First-principles data

r2SCAN+D3(BJ) gives a 2D slab of AlI3 an electron affinity of 3.6 eV. PBE+D3(BJ) gives W2MoVS8 (Pmm2) (-1% uniaxial strain along [001]) a longest distance from Mo to its first shell of neighbours of 2.388 Å and a mean transverse strain of 0.173 %. DFT-PBEsol gives Cd6S3Se2Te (Cm) a volume of 27 Å³/atom. PBE+D3(BJ) gives GaAlNP (Pmm2) (remark: doubtful) a density of states within about 0.2 eV of the Fermi level of 0.039 states/eV per atom. rev-vdW-DF2 predicts that In2NP (P-6m2) has an energy of formation of 0.7 eV/atom. DFT-PBE predicts that TaSi5C6 (P3m1) (remark: doubtful: it includes the strain energy of another functional's geometry) has an energy of formation of -0.1 eV/atom. GFN1-xTB (tight binding) gives rock-salt InN (Fm-3m) a volume of 14 Å³/atom. When InN (P63mc) is measured, the volume is 15.39 Å³/atom (diffraction). DFT-r2SCAN predicts that Co4GeTi (P-6m2) (under 20 GPa) has a density of states within about 0.2 eV of the Fermi level of 0.801 states/eV per atom. DFT (LDA) predicts that ordered Hf0.5Zr0.5O2 (Cmmm) has an energy of formation of -3.8 eV/atom. DFT-r2SCAN predicts that ordered Ga0.5Al0.5Sb (P-4m2) has a calculated smallest direct gap of 0.859 eV. DFT-r2SCAN predicts that W5N6 (P63/mcm) has a density of states within about 0.4 eV of the Fermi level of 0.122 states/eV per atom. DFT-r2SCAN gives Al2LuScSe6 (P21/c) a hole mass (harmonic mean over directions) of 0.448 m_e. GFN1-xTB (tight binding) predicts that r-BN has a volume of 9 Å³/atom. When BN (F-43m) is measured, the volume is 5.91 Å³/atom (diffraction). DFT (LDA) predicts that Al6NbTi (C2/m) (ε_biax = -1% in the (100) plane) has a lattice constant a of 9.348 Å, a lattice constant b of 3.748 Å, a lattice constant c of 7.503 Å, a density of 4.176 g/cm³, a mean distance to the nearest neighbour of 2.646 Å and a shortest distance from Ti to its first shell of neighbours of 2.633 Å. DFT-r2SCAN gives PbBi2ZrO6 (Pmm2) a calculated smallest direct gap of 1.532 eV. DFT-PBE predicts that CsGeI2Br (Fmmm) (remark: doubtful) has a mean electron mass of 0.16 m_e. DFT-PBEsol predicts that AlGa2Sb3 (Imm2) has a hole mass (harmonic mean over directions) of 0.071 m_e. DFT-PBEsol gives chalcopyrite BeSiN2 a lowest optical phonon at the zone centre (negative if imaginary) of 433.4 cm⁻¹, a mean electronic relative permittivity of 4.614, a long-wavelength refractive index (mean over directions) of 2.148 and a birefringence (extraordinary less ordinary index) of 0.009. DFT (LDA) gives Nb2TiN3 (I4/mmm) a calculated band gap of 0.0 eV. DFT-PBEsol gives AlGa2N3 (I-4m2) a bulk modulus of 193 GPa. DFT-r2SCAN predicts that FeSb2 (I4/mcm) (remark: not the ground state) has a net moment of 0.8 μB/atom. DFT-PBEsol gives In2Ba (P4/nmm) (uniaxial strain ε = -1.5% along [110]) a volume of 33 Å³/atom. DFT-PBEsol gives ThB2C (R-3m) a volume of 12 Å³/atom. DFT-r2SCAN gives ordered ZnSi0.5Ge0.5P2 (Pc) a volume of 19 Å³/atom. DFT-PBE predicts that Bi2Ag (R-3m) has a resistivity times mean free path, ρλ (along c) of 13.04 10⁻¹⁶ Ω m². EAM (force field) gives Al2Cu2Co (R3m) (ε_biax = -1% in the (0001) plane) an energy relative to the unstrained cell of 1.215 meV/atom and a mean in-plane stress, positive in tension of -1.445 GPa. BLYP gives NaHSn2O5 (Cm) (constrained to the NaHZr2O5 lattice) (remark: doubtful: the gap is so narrow that the bands may be crossed or inverted) a calculated band gap of 0.1 eV. DFT-PBEsol predicts that AgCu2Sn (Amm2) (+1% biaxial strain in the (100) plane) has a longest distance from Ag to its first shell of neighbours of 3.071 Å and a strain normal to the (100) plane of -1.053 %. PBE+D3(BJ) predicts that ordered PbSi0.5Ge0.5N2 (P3m1) (ε_biax = +2% in the (0001) plane) has an energy relative to the unstrained cell of 11.12 meV/atom and a mean in-plane stress, positive in tension of 5.385 GPa. DFT (LDA) predicts that BiAsSTe2 (R3m) has a shear modulus (Hill average) of 25.52 GPa, a Young's modulus (Hill average) of 63.37 GPa, an elastic constant C11 of 100.2 GPa, an elastic constant C12 of 24.57 GPa, an elastic constant C13 of 25.89 GPa and an elastic constant C33 of 43.27 GPa. GFN1-xTB (tight binding) gives WSSe (Cm) (-0.8% biaxial strain in the (100) plane) a volume of 18 Å³/atom. PET-OMAD-S (machine-learned potential) predicts that ordered Ta0.25Nb0.75N (P-6m2) has a bulk modulus of 302 GPa.